When ZrS (Fm-3m) is measured, the band gap is 0 eV (NaCl type, a metal, no gap). WC predicts that NaCl-type zirconium monosulfide has a theoretical E$_g$ of 0.00 eV.
RPBE gives a two-dimensional (2D) nanosheet of zinc(II) oxide a CBM depth below vacuum of 2.63 eV.
PET-MAD-S 1.6 (machine-learned potential) gives hafnium zirconium niobium nitride (HfZrNbN$_3$) (space group Imm2) (under uniaxial strain of +2% in the [100] direction) a volume per atom of 11.6 Å³ per atom.
DFT-PBEsol predicts that LuGa3 (space group Pm-3m) has a lowest optical-branch frequency at the BZ center (negative for an imaginary mode) of 98.34 cm-1.
LAK predicts that ordered Si$_{0.5}$Ge$_{0.5}$ (space group R$\bar{3}$m) has a volume per atom of 22.1 Å³ per atom.
DFT-HSE06 predicts that AlBP$_2$ (space group Cm) has a theoretical E$_g$ of 0.00 eV.
Measurements on unstrained SrC2 (I4/mmm) find a volume of 19.09 Å³/atom (diffraction). PET-OMAD-S (machine-learned potential) predicts that tetragonal SrC2 (space group I4/mmm) (-3% uniaxial strain along [110]) has a volume per atom of 18.0 Å³ per atom.
DFT-PBE predicts that Ge$_3$C (space group P3m1) (shear strain of +1.5% between the [1$\bar{1}$00] and [0001] directions) has a DOS near E$_F$ (about ±0.2 eV) of 0.169 states/eV per atom.
DFT-PBE predicts that Ta4AlTe4Se4 (space group F-43m) has a volume per atom of 25.7 Å³ per atom.
DFT-PBEsol gives PbSi$_4$C$_4$Sn (space group P3m1) a DOS near E$_F$ (about ±0.2 eV) of 0.185 states/eV per atom.
DFT-PBE gives argutite (germania) (Pnnm before geometry optimization) an E − E$_{rutile}$ of 0.000 meV/atom.
DFT-r2SCAN gives sodium aluminum phosphide (Na$_3$AlP$_2$) (space group C2/c) ((001)-plane biaxial strain: -4.5%, cell clamped out of plane) a mean nearest-neighbour distance of 2.560 angstrom, a shortest Al–neighbor distance in the first coordination shell of 2.380 angstrom and a d$_{max}$ from Al to its first coordination shell of 2.381 angstrom.
DFT (LDA) predicts that Sc2ZrNbAg4 (space group Pmm2) has a volume per atom of 17.7 Å³ per atom.
DFT-PBE predicts that TiHfCN (space group P4/mmm) ((001)-plane biaxial strain: +2%, cell clamped out of plane) has a DOS near E$_F$ (about ±0.2 eV) of 0.325 states/eV per atom, a Fermi-surface average of v$_F$ of 6.209 10⁵ m/s, a strain energy E$_s$ of 15.79 meV/atom and a mean in-plane stress (negative in compression) of 10.83 GPa.
r²SCAN+SOC predicts that B2 AlRu (space group Pm-3m) has a DOS near E$_F$ (about ±0.2 eV) of 0.748 states/eV per atom and a Fermi-surface average of v$_F$ of 5.724 10⁵ m/s.
DFT-r2SCAN gives rubidium manganese vanadium oxide (Rb$_2$MnV$_2$O$_7$) (space group P$\bar{4}$2$_1$m) a net magnetic moment μ of 0.42 Bohr magnetons per atom.